First-principles data

chalcopyrite silver indium selenide (I-42d), neutral indium vacancy, calculated in a cell of 32 atoms
functional: DFT-PBE
computed HOMO-LUMO gap: 0.000 eV

Li2CSe3 (P6_3/mcm), neutral selenium self-interstitial, calculated in a cell of 36 atoms
functional: DFT-r2SCAN
electronic density of states near the Fermi level (within about 0.4 eV): 0.126 states/eV per atom

NbTaC2 (11-20) (R-3m), 7.8 Å thick layer
functional: DFT (LDA)
specific surface energy: 3.8 J/m2

SnSi3Ge4 (R3m), aluminum at the tin position, sublattice concentration 1/4
functional: DFT-PBEsol
electronic density of states near the Fermi level (within about 0.4 eV): 0.082 states/eV per atom

LaSO (Cmce)
functional: DFT-r2SCAN
unit-cell parameter a: 13.25 Å
b lattice parameter: 5.944 Å
lattice parameter c: 5.939 Å
calculated density: 5.308 g/cm3
average nearest-neighbor distance: 2.289 Å
minimum interatomic distance: 2.093 Å
measured: a = 13.215, b = 5.943, c = 5.938 Å (diffraction, on the paper's own axes)

chalcopyrite copper gallium diselenide (110) (I-42d), 8.0 Å thick layer
functional: RPBE
computed energy gap: 1.2 eV
measured: bulk CuGaSe2 (chalcopyrite, I-42d): band gap 1.7 eV

Sn2InPd (11-20) (P-3m1), 8.9 Å thick layer
functional: DFT-PBE
electronic density of states near the Fermi level (within about 0.2 eV): 0.518 states/eV per atom

MoNbW2Ge2Si6 (Pm)
functional: DFT-PBEsol
V/N: 14 Å3/atom

PbBi (P4/mmm)
functional: DFT-PBE
unit-cell parameter a: 3.537 Å
lattice parameter c: 5.148 Å
calculated density: 10.73 g/cm3
average nearest-neighbor distance: 3.537 Å
minimum interatomic distance: 3.537 Å

BiSb3S3Te3 (Cm), sheet, 1 layer
functional: HSE06@PBE
computed min. direct gap: 1.354 eV

InGaAlSb3 (P3m1)
functional: PET-OMat-S (machine-learned potential)
ΔH_f: -0.1 eV per atom

potassium tantalate (Pm-3m), neutral tantalum vacancy, calculated in a cell of 35 atoms
functional: RPBE
total spin magnetic moment of the cell: 5 μ_B
largest on-site spin moment: 0.492 μ_B

tantalum diselenide (P6_3/mmc), 2D form, 3L
functional: PBE+D3(BJ)
work function: 5.4 eV
measured: TaSe2 (P63/mmc): work function 5.5 eV (film, 4 layers, in-situ ultraviolet photoemission)

aluminum bromide (C2/m), 2D form, 3L
functional: PBEsol+D3(BJ)
conduction band minimum below the vacuum level: 2.8 eV

CuC2N2S2, sheet
functional: DFT (LDA)
electronic density of states near the Fermi level (within about 0.4 eV): 0.260 states/eV per atom

rocksalt magnesium oxide (110), 13.4 Å thick layer
functional: DFT-PBEsol
E_vac − E_VBM: 4.7 eV
measured: MgO (Fm-3m): ionisation energy 9.1 eV (UPS)

Cu3Pt (C2/m)
functional: DFT-PBEsol
electronic density of states near the Fermi level (within about 0.2 eV): 0.365 states/eV per atom
average electron speed at the Fermi level: 6.705 10⁵ m/s

Sn3CdZn2O6 (Cm)
functional: DFT-PBE
hole conductivity effective mass (directional harmonic mean): 0.331 m_e
CdSnO2–ZnSnO2 mixing energy (Cm endmembers as reference): 10.23 meV atom⁻¹

Ti2ZrN2O (I4mm)
functional: revPBE
electronic density of states near the Fermi level (within about 0.2 eV): 0.519 states/eV per atom

SnGeSe4 (C2/m), 2D form, 1L
functional: r2SCAN+rVV10
conduction band minimum below the vacuum level: 5.6 eV

sodium lanthanum sulfide (110) (I4_1/amd), 6.1 Å thick layer
functional: DFT-PBE
E_vac − E_VBM: 4.1 eV

Co2FeBe (Fm-3m)
functional: DFT-r2SCAN
remark: doubtful: it includes the strain energy of another functional's geometry
BeCo–FeCo mixing energy (Pm-3m endmembers as reference): 46.86 meV atom⁻¹

Ga4Se3S (Cm), sheet, 2 layers
functional: DFT (LDA)
remark: doubtful
conduction band minimum below the vacuum level: 3.9 eV

AlInN2 (11-20) (P3m1), 9.9 Å thick layer
functional: HSE06@PBE
computed min. direct gap: 2.079 eV
measured: Al0.5In0.5N (alloy, wurtzite, P63mc): optical gap 2.56 eV (film, sputtered on sapphire, degenerate n-type 10^20-10^21 cm-3, Burstein-Moss shifted)